Simulation summary

- GeSi2C3 (P3m1), on the lattice of PbSi2C3: GW (G₀W₀@PBE) calculated minimum direct energy gap 3.695 eV
- tetragonal Pb2Cs2Cl3Br3 (P-4m2, No. 115): HSE06@PBE calculated minimum direct energy gap 2.617 eV; vs experiment: CsPbBr1.5Cl1.5 (alloy, Pnma): band gap 2.6 eV (diffuse reflectance)
- rhombohedral MgTiO3 (magnesium metatitanate) (R-3, No. 148), on the lattice of MnTiO3: HSE06 calculated minimum direct energy gap 5.076 eV; vs experiment: unstrained MgTiO3 (R-3): band gap 3.7 eV (298 K)
- cubic NaI (sodium iodide) (Fm-3m, No. 225): HSE06 calculated minimum direct energy gap 4.682 eV; vs experiment: band gap 5.9 eV (at an uncertain temperature)
- monoclinic SnSc2SiO7 (Cm, No. 8): PBEsol calculated minimum direct energy gap 4.060 eV
- Ge2TeSe, nanosheet, +2% uniaxial strain along a shortest lattice vector: PBE calculated minimum direct energy gap 0.940 eV
- orthorhombic AlInScN3 (Imm2, No. 44): PBEsol calculated minimum direct energy gap 2.087 eV
- monoclinic AlGaLi2O4 (C2/m, No. 12): HSE06 calculated minimum direct energy gap 6.951 eV
- rock-salt silver monofluoride (Fm-3m, No. 225), +2.25% biaxial strain in the (001) plane: LAK (remark: doubtful: the gap is so narrow that the bands may be crossed or inverted) calculated minimum direct energy gap 1.562 eV; vs experiment: unstrained AgF (Fm-3m): smallest direct gap 4.63 eV (single crystal, direct transition at zone centre)
- Mg4S3Te (Cm), at 4 GPa: PBE calculated minimum direct energy gap 2.118 eV
- monoclinic SnSi4Ge5 (Cm, No. 8), -1% uniaxial strain along [001]: HSE06@PBE calculated minimum direct energy gap 1.178 eV
- antifluorite disodium sulfide (Fm-3m, No. 225): GW (G₀W₀@PBE) calculated minimum direct energy gap 4.172 eV
- ZrPtS4 (P2/m), -0.8% biaxial strain in the (100) plane: r2SCAN+D3(BJ)-ATM calculated minimum direct energy gap 1.137 eV
- orthorhombic ZnMg3O4 (Cmmm, No. 65): r²SCAN calculated minimum direct energy gap 4.235 eV
- LiCaSb (P4/nmm), +3% biaxial strain in the (001) plane: HSE06 calculated minimum direct energy gap 1.530 eV
- ZrO2 (P42/nmc), +3.6% biaxial strain in the (001) plane, other dimensions held: HSE06@PBE calculated minimum direct energy gap 5.568 eV; vs experiment: ZrO2 (tetragonal, P42/nmc): smallest direct gap 5.87 eV (film, nanostructure, 5 nm layers in Al2O3 nanolaminate, Al2O3 absorption subtracted, optical transmission and reflection)
- orthorhombic SnHfO4 (Cmmm, No. 65), +0.8% biaxial strain in the (100) plane: GW (G₀W₀@PBE) calculated minimum direct energy gap 3.575 eV
- SnSiO4 (C2221), +2.4% uniaxial strain along [100]: LDA calculated minimum direct energy gap 2.773 eV
- monoclinic Sn5CdS6 (Pm, No. 6), +1.5% biaxial strain in the (010) plane, other dimensions held: optB88-vdW calculated minimum direct energy gap 0.916 eV
- tetragonal Sc2O2Te (I4/mmm, No. 139): LDA (VWN) (remark: doubtful: the gap is so narrow that the bands may be crossed or inverted) calculated minimum direct energy gap 1.622 eV
- rhombohedral InScN2 (R-3m, No. 166), -1.5% uniaxial strain along [0001]: PBEsol calculated minimum direct energy gap 2.579 eV
- cubic GaAl3As4 (P-43m, No. 215), -0.75% biaxial strain in the (111) plane: r²SCAN calculated minimum direct energy gap 1.668 eV; vs experiment: unstrained Ga0.25Al0.75As (alloy, F-43m): smallest direct gap 2.42 eV (300 K, Schottky barrier photoresponse)
- rhombohedral AlGa3O6 (R3, No. 146): HSE06@PBE calculated minimum direct energy gap 4.816 eV; vs experiment: Al0.5Ga1.5O3 (alloy, monoclinic beta, C2/m): band gap 5.15 eV (film, XPS energy loss onset)
- orthorhombic AlIn3N4 (Cmmm, No. 65): r2SCANh calculated minimum direct energy gap 1.374 eV